{"compound": "Cs2MoBr5I", "space_group": "I4mm, #107", "method": "r2SCAN", "density [g/cm^3]": 4.387, "⟨dNN⟩ [angstrom]": 2.869, "unit cell dimension a [angstrom]": 7.722, "c lattice constant [angstrom]": 11.28, "average distance from the Cs site to its 12 nearest neighbors [angstrom]": 3.907}
{"compound": "intermetallic LiAu2", "space_group": "Fd-3m, #227", "method": "PBEsol", "density [g/cm^3]": 11.83, "⟨dNN⟩ [angstrom]": 2.865, "unit cell dimension a [angstrom]": 7.663}
{"compound": "SmRuGe (samarium ruthenium germanide)", "space_group": "P4/nmm, #129", "method": "PBEsol", "density [g/cm^3]": 8.801, "⟨dNN⟩ [angstrom]": 2.666, "unit cell dimension a [angstrom]": 4.270, "c lattice constant [angstrom]": 6.709, "average distance from the Ru site to its 4 nearest neighbors [angstrom]": 2.484}
{"compound": "Sn7S5Se2", "space_group": "R-3m", "method": "r2SCAN", "density [g/cm^3]": 5.397, "⟨dNN⟩ [angstrom]": 2.923, "unit cell dimension a [angstrom]": 4.151, "c lattice constant [angstrom]": 71.09, "average distance from the Sn site to its 6 nearest neighbors [angstrom]": 2.934}
{"compound": "chalcopyrite LiInS2", "method": "r2SCAN", "density [g/cm^3]": 3.389, "⟨dNN⟩ [angstrom]": 2.446, "unit cell dimension a [angstrom]": 5.699, "c lattice constant [angstrom]": 11.22, "average distance from the Li site to its 4 nearest neighbors [angstrom]": 2.436, "expt.": "LiInS2 (orthorhombic, Pna21): density 3.54 g/cm³"}
{"compound": "Mn2Fe2Pd3", "space_group": "Imm2", "method": "PBEsol", "remark": "doubtful", "density [g/cm^3]": 10.12, "⟨dNN⟩ [angstrom]": 2.494, "unit cell dimension a [angstrom]": 2.645, "lattice parameter b [angstrom]": 3.547, "c lattice constant [angstrom]": 18.93, "average distance from the Pd site to its 14 nearest neighbors [angstrom]": 2.819}
{"compound": "Cr5W4", "space_group": "P-3m1", "method": "r2SCAN", "density [g/cm^3]": 13.66, "⟨dNN⟩ [angstrom]": 2.559, "unit cell dimension a [angstrom]": 4.238, "c lattice constant [angstrom]": 7.777, "average distance from the Cr site to its 8 nearest neighbors [angstrom]": 2.588}
{"compound": "TaPd7", "space_group": "Fm-3m", "method": "r2SCAN", "density [g/cm^3]": 12.70, "⟨dNN⟩ [angstrom]": 2.776, "unit cell dimension a [angstrom]": 7.852, "average distance from the Pd site to its 12 nearest neighbors [angstrom]": 2.776}
{"compound": "AuVF6", "space_group": "R-3", "method": "r2SCAN", "density [g/cm^3]": 5.495, "⟨dNN⟩ [angstrom]": 1.877, "unit cell dimension a [angstrom]": 5.116, "c lattice constant [angstrom]": 14.48}
{"compound": "intermetallic InScPt2Ga2", "space_group": "P-3m1, #164", "method": "r2SCAN", "density [g/cm^3]": 10.97, "⟨dNN⟩ [angstrom]": 2.673, "unit cell dimension a [angstrom]": 4.390, "c lattice constant [angstrom]": 6.252, "average distance from the In site to its 14 nearest neighbors [angstrom]": 3.058}
{"compound": "intermetallic BaCu2Ga2", "space_group": "P4/nmm, #129", "method": "PBEsol", "density [g/cm^3]": 6.805, "⟨dNN⟩ [angstrom]": 2.676, "unit cell dimension a [angstrom]": 4.373, "c lattice constant [angstrom]": 10.31, "average distance from the Ba site to its 16 nearest neighbors [angstrom]": 3.378}
{"compound": "FeNi2Al4", "space_group": "I4/mmm", "method": "r2SCAN", "density [g/cm^3]": 5.043, "⟨dNN⟩ [angstrom]": 2.468, "unit cell dimension a [angstrom]": 5.655, "c lattice constant [angstrom]": 5.790, "average distance from the Ni site to its 8 nearest neighbors [angstrom]": 2.468}
{"compound": "HfZr2NbO8 (hafnium zirconium niobium oxide)", "space_group": "I4/mmm, #139", "method": "r2SCAN", "density [g/cm^3]": 7.501, "⟨dNN⟩ [angstrom]": 2.178, "unit cell dimension a [angstrom]": 5.051, "c lattice constant [angstrom]": 10.10, "average distance from the Nb site to its 8 nearest neighbors [angstrom]": 2.174}
{"compound": "AsFBr2", "space_group": "Cm, #8", "method": "rev-vdW-DF2", "density [g/cm^3]": 3.838, "⟨dNN⟩ [angstrom]": 2.127, "unit cell dimension a [angstrom]": 5.965, "lattice parameter b [angstrom]": 12.20, "c lattice constant [angstrom]": 4.052, "β (conventional cell) [degrees]": 131.9}
{"compound": "TiPd2O6 (titanium palladium oxide)", "space_group": "P-31m, #162", "method": "HSE06", "density [g/cm^3]": 6.456, "⟨dNN⟩ [angstrom]": 1.971, "unit cell dimension a [angstrom]": 4.990, "c lattice constant [angstrom]": 4.255, "average distance from the Ti site to its 6 nearest neighbors [angstrom]": 1.976}
{"compound": "C6H14N2Te10", "space_group": "P-1, #2", "method": "r2SCAN+D3(BJ)", "density [g/cm^3]": 4.078, "⟨dNN⟩ [angstrom]": 1.512, "unit cell dimension a [angstrom]": 5.958, "lattice parameter b [angstrom]": 9.212, "c lattice constant [angstrom]": 11.40, "mean first-shell distance ⟨R⟩ for the Te site [angstrom]": 1.844}
{"compound": "CuAlTiSe4 (copper aluminum titanium selenide)", "space_group": "I-4, #82", "method": "HSE06", "density [g/cm^3]": 4.417, "⟨dNN⟩ [angstrom]": 2.403, "unit cell dimension a [angstrom]": 5.613, "c lattice constant [angstrom]": 10.84, "average distance from the Cu site to its 4 nearest neighbors [angstrom]": 2.454}
{"compound": "Ca2GaSe4 (calcium gallium selenide)", "space_group": "P21/c, #14", "method": "PBEsol", "density [g/cm^3]": 4.444, "⟨dNN⟩ [angstrom]": 2.542, "unit cell dimension a [angstrom]": 12.70, "lattice parameter b [angstrom]": 5.916, "c lattice constant [angstrom]": 18.68, "β (conventional cell) [degrees]": 97.38}
{"compound": "Tl2MnGeTe4", "space_group": "I-42m", "method": "HSE06", "density [g/cm^3]": 6.724, "⟨dNN⟩ [angstrom]": 2.856, "unit cell dimension a [angstrom]": 8.576, "c lattice constant [angstrom]": 7.029, "average distance from the Ge site to its 4 nearest neighbors [angstrom]": 2.607, "expt.": "a = 8.399, c = 6.963 Å (175 K, diffraction)"}
{"compound": "FePb2SeTe2", "space_group": "C2/m, #12", "method": "PBEsol", "density [g/cm^3]": 8.009}
{"compound": "Hg3MgS4", "space_group": "Amm2", "method": "PBEsol", "density [g/cm^3]": 6.329, "⟨dNN⟩ [angstrom]": 2.502, "unit cell dimension a [angstrom]": 4.141, "lattice parameter b [angstrom]": 8.239, "c lattice constant [angstrom]": 11.60, "average distance from the Mg site to its 4 nearest neighbors [angstrom]": 2.466}
{"compound": "intermetallic CoIr2Pd3", "space_group": "R32, #155", "method": "PBEsol", "density [g/cm^3]": 15.32, "⟨dNN⟩ [angstrom]": 2.675, "unit cell dimension a [angstrom]": 4.639, "c lattice constant [angstrom]": 13.30, "average distance from the Ir site to its 12 nearest neighbors [angstrom]": 2.692}
{"compound": "Ba2SrPbTe4 (barium strontium lead telluride)", "space_group": "P2/m, #10", "method": "r2SCAN", "density [g/cm^3]": 5.586, "⟨dNN⟩ [angstrom]": 3.385, "unit cell dimension a [angstrom]": 8.377, "lattice parameter b [angstrom]": 4.841, "c lattice constant [angstrom]": 8.396, "β (conventional cell) [degrees]": 109.5}
{"compound": "intermetallic Au4Li3", "space_group": "Immm, #71", "method": "r2SCAN", "density [g/cm^3]": 12.35, "⟨dNN⟩ [angstrom]": 2.715, "unit cell dimension a [angstrom]": 2.831, "lattice parameter b [angstrom]": 3.775, "c lattice constant [angstrom]": 20.35, "average distance from the Li site to its 12 nearest neighbors [angstrom]": 2.800}
{"compound": "Mg2Zn2S2TeSe", "space_group": "Pm, #6", "method": "HSE06", "density [g/cm^3]": 3.832, "⟨dNN⟩ [angstrom]": 2.455, "unit cell dimension a [angstrom]": 6.738, "lattice parameter b [angstrom]": 4.070, "c lattice constant [angstrom]": 7.111, "β (conventional cell) [degrees]": 90.30}
{"compound": "ilmenite CdTiO3", "method": "PBEsol", "density [g/cm^3]": 5.874, "⟨dNN⟩ [angstrom]": 1.950, "unit cell dimension a [angstrom]": 5.242, "c lattice constant [angstrom]": 14.85, "average distance from the Cd site to its 4 nearest neighbors [angstrom]": 2.267, "expt.": "density 5.8 g/cm³ (ilmenite), a = 5.248, c = 14.906 Å (ilmenite, low-temperature form)"}
{"compound": "TaVPd4Ni2", "space_group": "C222", "method": "r2SCAN", "density [g/cm^3]": 11.66, "⟨dNN⟩ [angstrom]": 2.653, "unit cell dimension a [angstrom]": 5.339, "lattice parameter b [angstrom]": 7.738, "c lattice constant [angstrom]": 5.340, "average distance from the Pd site to its 12 nearest neighbors [angstrom]": 2.692}
{"compound": "Zn2Si2SbPAs2", "space_group": "C2, #5", "method": "r2SCAN", "density [g/cm^3]": 4.590, "⟨dNN⟩ [angstrom]": 2.355, "unit cell dimension a [angstrom]": 12.30, "lattice parameter b [angstrom]": 5.666, "c lattice constant [angstrom]": 5.674, "β (conventional cell) [degrees]": 116.4}
{"compound": "intermetallic MgZnIn", "space_group": "C2/m, #12", "method": "PBEsol", "density [g/cm^3]": 5.555, "⟨dNN⟩ [angstrom]": 2.666, "unit cell dimension a [angstrom]": 9.771, "lattice parameter b [angstrom]": 4.235, "c lattice constant [angstrom]": 6.945, "β (conventional cell) [degrees]": 121.7}
{"compound": "K2ZnCl4 (potassium zinc chloride)", "space_group": "C2/m, #12", "method": "PBEsol", "density [g/cm^3]": 2.732, "⟨dNN⟩ [angstrom]": 2.619, "unit cell dimension a [angstrom]": 12.87, "lattice parameter b [angstrom]": 3.866, "c lattice constant [angstrom]": 7.883, "β (conventional cell) [degrees]": 117.8}
{"compound": "Nb6C3N", "space_group": "R3", "method": "r2SCAN", "density [g/cm^3]": 7.850, "⟨dNN⟩ [angstrom]": 2.156, "unit cell dimension a [angstrom]": 5.426, "c lattice constant [angstrom]": 15.12, "average distance from the Nb site to its 4 nearest neighbors [angstrom]": 2.198}
{"compound": "intermetallic Rh7Ag", "space_group": "Fm-3m, #225", "system": "+2.4% biaxial strain in the (001) plane", "method": "r2SCAN", "density [g/cm^3]": 11.93, "⟨dNN⟩ [angstrom]": 2.711, "minimum first-shell distance around Rh [angstrom]": 2.711, "maximum distance from Rh to its first-shell neighbors [angstrom]": 2.777, "out-of-plane strain ε⊥ for the (001) orientation [%]": -2.550}